Simulation summary

SiGeN2O [Cc] / PBE+D3(BJ) / atomic volume 12.9 Å3/atom
HfZrS4 [C2/m] / PBE+D3(BJ) / atomic volume 21.7 Å3/atom
Cd6SeSTe4 [P3] / Stillinger-Weber (force field) / atomic volume 31.2 Å3/atom
NaLiTa2O6 [R3] / r2SCAN+D3(BJ) / atomic volume 11.2 Å3/atom
Ti [Cmcm] / EAM (force field) / atomic volume 17.9 Å3/atom; vs experiment: Ti (P63/mmc): volume = 17.66 Å³/atom (diffraction)
MgZnSnSiO6 [R3] / MACE-MPA-0+D3(BJ) (machine-learned potential) / atomic volume 10.3 Å3/atom
MgZn2O3 [Cm] / DFT (r2SCAN) / atomic volume 11.8 Å3/atom
La3BiSc2Al2O12 [P-4] / DFT-PBEsol / atomic volume 11.8 Å3/atom
PbHgSeTe [P63mc] / PET-OMAD-S+D3(BJ) (machine-learned potential) / atomic volume 32.2 Å3/atom
CdZn5O6 [P3m1] / SevenNet-0 (machine-learned potential) / atomic volume 13.1 Å3/atom
Zn6WTeN8 [Pm] / PET-OMat-S (machine-learned potential) / atomic volume 12.8 Å3/atom
cubic VC / DFT-PBEsol / atomic volume 8.7 Å3/atom; vs experiment: volume = 9.14 Å³/atom (diffraction)
Al2B3As4P [Cm] / PET-MAD-S 1.6+D3(BJ) (machine-learned potential) / atomic volume 16.3 Å3/atom
Sr2MgIn3Ag2 [I4mm] / DFT-PBEsol / atomic volume 24.7 Å3/atom
Heusler Co2MnGa [Fm-3m] / MACE-MPA-0 (machine-learned potential) / atomic volume 11.8 Å3/atom
H4NBr [P-43m] / PBE+D3 / atomic volume 10.4 Å3/atom; vs experiment: volume = 10.67 Å³/atom (diffraction)
PbGeO3 [C2/m] / DFT-PBEsol / atomic volume 13.8 Å3/atom; vs experiment: PbGeO3 (R-3): volume = 17.08 Å³/atom (293 K, diffraction)
Si4GeC3 [P-43m] / PW91 / atomic volume 12.9 Å3/atom
Nb5SbO6 [I4/mmm] / DFT-PBEsol / atomic volume 13.0 Å3/atom
ScTaGa2As2 [F222] / DFT-PBEsol / atomic volume 16.6 Å3/atom
GeSe2 [Ibam] / PET-OMat-S+D3(BJ) (machine-learned potential) (remark: doubtful: it relaxed to a cell whose proportions differ from the given one's by over 8%) / atomic volume 28.9 Å3/atom
Nb2AsN [Pc] / DFT (r2SCAN) / atomic volume 15.4 Å3/atom
InGaPSb [R3m] / DFT-PBEsol / atomic volume 27.1 Å3/atom
rocksalt InN [Fm-3m] / DFT-PBEsol / atomic volume 12.6 Å3/atom; vs experiment: InN (P63mc): volume = 15.39 Å³/atom (diffraction)
Ga5As4Sb [R3m] / DFT-PBE / atomic volume 25.0 Å3/atom
PbZr3O8 [Cmmm] / DFT-PBEsol / atomic volume 13.1 Å3/atom
SnGeSi4O12 [C222] / SevenNet-0 (machine-learned potential) / atomic volume 15.7 Å3/atom
Al2Ga3BN6 [P3m1] / DFT-PBEsol / atomic volume 10.0 Å3/atom
MgHgCd2Te4 [I-4] / MACE-MPA-0 (machine-learned potential) / atomic volume 36.4 Å3/atom
NaAlF4 [Cmcm] / PET-MAD-S 1.6 (machine-learned potential) / atomic volume 11.8 Å3/atom; vs experiment: volume = 11.86 Å³/atom (293 K, diffraction)
CaGaN [P4/nmm] / PET-MAD-S 1.6 (machine-learned potential) / atomic volume 15.9 Å3/atom; vs experiment: volume = 16.05 Å³/atom (diffraction)
KRbAgAlF6 [F-43m] / DFT-PBEsol / atomic volume 14.9 Å3/atom